First-principles data

Calculations on SnS₂ (I4/m) (ε_[001] = -0.75%, uniaxial) with DFT (PBEsol) yield a hole mass (harmonic mean over directions) of 0.690 m_e, an energy relative to the unstrained cell of 0.385 meV/atom and a uniaxial stress, positive in tension of -0.614 GPa.

With PW91, we obtain for austenite (Fe) (remark: not the ground state) a density of states within about 0.2 eV of the Fermi level of 1.790 states/eV per atom, a mean Fermi velocity of 3.479 10⁵ m/s and a largest spin moment on one atom of 0.000 μB. When it is measured, the ordered moment is 0.7 μB (γ, for Fe, neutron diffraction).

Calculations on CrMoC2 (R-3m) with SevenNet-0 (machine-learned potential) yield an elastic constant C44 of 64.26 GPa, a Poisson's ratio (Hill average) of 0.425, a longitudinal speed of sound in a polycrystal of 6.402 km/s, a transverse speed of sound in a polycrystal of 2.309 km/s and an elastic Debye temperature of 366.9 K.

With DFT (PBE), we obtain for Na2LiNbO4 (P-6m2) a volume of 13.0 Å³ per atom.

Calculations on Si₂GeSn (P3m1) (biaxially strained by -1.5% in the (0001) plane) with hybrid DFT (HSE06) yield a computed smallest direct gap of 0.307 eV.

With HSEsol, we obtain for cubic PbHfO₃ a computed smallest direct gap of 3.419 eV. When PbHfO3 (perovskite, Pbam) is measured, the band gap is 3.4 eV (optical measurement).

With DFT (PBEsol), we obtain for NiO (P42/mmc) (+2% uniaxial strain along [100]) a volume of 9.7 Å³ per atom. As measured, unstrained NiO (Fm-3m) has a volume of 9.08 Å³/atom (diffraction).

Calculations on Mn₄FeNiB₄ (C2/m) with DFT (PBEsol) yield a density of 7.348 g/cm³, a mean distance to the nearest neighbour of 1.964 Å, a lattice constant a of 7.735 Å, a lattice constant b of 3.044 Å, a lattice constant c of 7.772 Å and a β of the conventional cell of 111.2 °.

Calculations on Zr₃MoC₄ (C2/m) (+4.5% strain along the [001] axis, no transverse cell relaxation) with revPBE yield a density of states within about 0.2 eV of the Fermi level of 0.374 states/eV per atom.

Calculations on HfPtS₄ (P2/m) (ε_[001] = -1.6%, uniaxial) with DFT-LDA yield a hole mass (harmonic mean over directions) of 0.515 m_e.

With MACE-MPA-0 (machine-learned potential), we obtain for Ta2MoN3 (P-6) a bulk modulus of 292 GPa.

With PET-OMAD-S+D3(BJ) (machine-learned potential), we obtain for CsPbI₃ (Pnma) a volume of 40.2 Å³ per atom. Measurements on it find a volume of 44.39 Å³/atom (293 K, diffraction).

With DFT (PBEsol), we obtain for LiAlS₂ (P3m1) a volume of 19.5 Å³ per atom.

With DFT (PBEsol), we obtain for Si (P6₃/mmc) a density of 3.324 g/cm³, a mean distance to the nearest neighbour of 2.673 Å, a lattice constant a of 2.673 Å, a lattice constant c of 9.069 Å and a mean distance from the Si site to its 12 nearest neighbours of 2.708 Å. In experiments on Si (Fd-3m), the density is 2.3296 g/cm³ (near STP).

Calculations on GeSi2N4 (Pm) (+1% biaxial strain in the (100) plane, other dimensions held) with GFN1-xTB (tight binding) (remark: doubtful) yield an electron effective mass of 0.81 electron masses.

With DFT (PBEsol), we obtain for TaNbC2 (P-6) a volume of 11.9 Å³ per atom.

With r2SCAN+rVV10, we obtain for W₄S₂Se₃Te₃ (P3m1) a formation energy of -0.46 eV per atom.

With Stillinger-Weber (force field), we obtain for Hg₄ZnTe₅ (I4̄m2) (biaxially strained by +0.75% in the (110) plane) an energy relative to the unstrained cell of 0.566 meV/atom and a mean in-plane stress, positive in tension of 0.372 GPa.

With DFT (PBEsol), we obtain for α-quartz SiO₂ (biaxially strained by +0.75% in the (0001) plane) a lowest optical phonon at the zone centre (negative if imaginary) of 116.7 cm⁻¹.

With PET-MAD-S 1.6 (machine-learned potential), we obtain for Ta₂CGe (R3̄m) a shear modulus (Hill average) of 65.63 GPa, a Young's modulus (Hill average) of 173.8 GPa, an elastic constant C11 of 277.2 GPa, an elastic constant C12 of 126.2 GPa, an elastic constant C13 of 107.3 GPa and an elastic constant C33 of 252.5 GPa.

Calculations on In₄AlGaAs₄Sb₂ (P3m1) (ε_[11̄00] = -1.6%, uniaxial) with PET-OMAD-S (machine-learned potential) yield an energy relative to the unstrained cell of 1.602 meV/atom and a uniaxial stress, positive in tension of -1.115 GPa.

With PBE+D3(BJ), we obtain for SnO (Pmn2₁) (shear strain of +1.5% between the [001] and [100] directions) a lowest optical phonon at the zone centre (negative if imaginary) of 95.69 cm⁻¹, a mean electronic relative permittivity of 7.475 and a long-wavelength refractive index (mean over directions) of 2.734. Measurements on unstrained SnO (P4/nmm) find a refractive index of 2.78 (at 589 nm).

With PET-MAD-S 1.6 (machine-learned potential), we obtain for LiSbS₂ (C2/c) a formation energy of -0.80 eV per atom.

With B3PW91, we obtain for AlB₃P₄ (P4̄3m) (ε_[111] = +0.5%, uniaxial) a computed band gap of 2.25 eV.

Calculations on a 2D slab of AlIn₄GaTe₆ with HSE06@PBE yield a computed smallest direct gap of 2.077 eV.

With Tersoff (force field), we obtain for β-SiC (biaxially strained by +3% in the (001) plane) a volume of 10.7 Å³ per atom. When unstrained SiC (F-43m) is measured, the volume is 10.35 Å³/atom (diffraction).

Calculations on TiMoRu₂ (P4/mmm) with DFT (PBEsol) yield an elastic constant C13 of 216.5 GPa, an elastic constant C33 of 366.1 GPa and an elastic constant C44 of 116.7 GPa.

With DFT-LDA, we obtain for AlB2-type MgB₂ a density of states at the Fermi level of 0.232 states/eV per atom, a mean Fermi velocity of 8.451 10⁵ m/s, a shear modulus (Hill average) of 130.5 GPa, a Young's modulus (Hill average) of 308.2 GPa, an elastic constant C11 of 454.1 GPa and an elastic constant C12 of 59.12 GPa. In the lab, it shows a shear modulus of 115.6 GPa (polycrystal, 295 K, resonant ultrasound spectroscopy) and a Young's modulus of 385 GPa (single crystal, 60 mN load, inclusion grains in sintered sample, nanoindentation).

Calculations on Hf₂InC MAX phase (P6₃/mmc) with LAK yield a density of states within about 0.2 eV of the Fermi level of 0.231 states/eV per atom.

Calculations on As₂Sb₂SeTe₅ (Pm) ((001) plane strained biaxially by +1%, remaining dimensions unchanged) with HSE06@PBE (remark: doubtful: the k-points may have missed a band edge, or a crossing of bands) yield a computed band gap of 0.36 eV.

Calculations on K₃ClI₂ (P3̄m1) (biaxially strained by -1.2% in the (112̄0) plane) with DFT (r2SCAN) yield a lattice constant a of 4.786 Å, a lattice constant c of 11.71 Å, a density of 2.875 g/cm³, a mean distance to the nearest neighbour of 3.329 Å, a shortest distance from K to its first shell of neighbours of 3.190 Å and a longest distance from K to its first shell of neighbours of 3.499 Å.

Calculations on Hf₂ZrO₆ (P3̄m1) with GW (G0W0@PBE) yield a computed smallest direct gap of 5.190 eV.